compound & symmetry & case & experimental value & theory & remark & result \\
\hline
MgCd2Sn3O6 & P4mm, no. 99 & - & - & DFT (r2SCAN) & doubtful: it includes the strain energy of another functional's geometry & formation energy from the elements -1.29 eV per atom \\
Sr2NbSnO6 & I4/m & - & - & SevenNet-0 (machine-learned potential) & without LO-TO splitting & ω_max(Γ) 632 cm⁻¹ \\
InGaAl2N4 & I-4, no. 82 & P = 7.5 GPa & - & DFT (PBEsol) & without LO-TO splitting & ω_max(Γ) 746 cm⁻¹ \\
Zr2GeSiO8 & Imm2 & - & - & revTPSS & - & formation energy from the elements -2.67 eV per atom \\
IrNi7Si8 & Cm & at 6 GPa & - & DFT (PBE) & - & DOS near E_F (about ±0.4 eV) 0.256 states/eV per atom \\
PdPtMn2 & F-43m, no. 216 & - & - & WC & not the ground state & net spin moment 2.02 μB/atom \\
Mn2Cu3 & I4/mmm, no. 139 & +1% [100] uniaxial strain & - & DFT (PBEsol) & - & unit cell dimension c 13.66 Å; theoretical density 8.131 g/cm^3; nearest-neighbor distance averaged over all atoms 2.511 Å; minimum first-shell distance around Mn 2.516 Å; maximum first-shell bond length around manganese 3.028 Å; average strain perpendicular to the loading direction -0.511 % \\
ordered In0.75Al0.25N & Cm, no. 8 & - & - & PBE0@PBE & - & calculated electronic band gap 1.97 eV \\
Zr2Ti2Pt3Si5 & C2 & - & - & DFT (r2SCAN) & - & avg. NN distance at the Pt site (14 neighbors) 2.987 Å \\
BaCd2P2 & P-3m1, no. 164 & under biaxial strain of +1.6% in the (0001) plane & unstrained BaCd2P2 (P-3m1): band gap 1.46 eV (powder, photoluminescence) & DFT (LDA) & - & calculated E_g (direct) 0.654 eV \\
HfTaV2Si4 & Pmmm, no. 47 & cell parameters taken from HfTaTi2Si4 & - & DFT (PBE) & doubtful: the average over energy may be far from the value at the Fermi level itself, and can even change the other way & DOS near E_F (about ±0.2 eV) 0.644 states/eV per atom \\
BiSb3Se2Te4 & - & ultrathin sheet, uniaxial strain of +0.5% parallel to the shortest primitive vector & - & PET-MAD-S 1.6 (machine-learned potential) & - & strain energy 0.124 meV per atom; uniaxial stress (tension positive) 0.256 N/m \\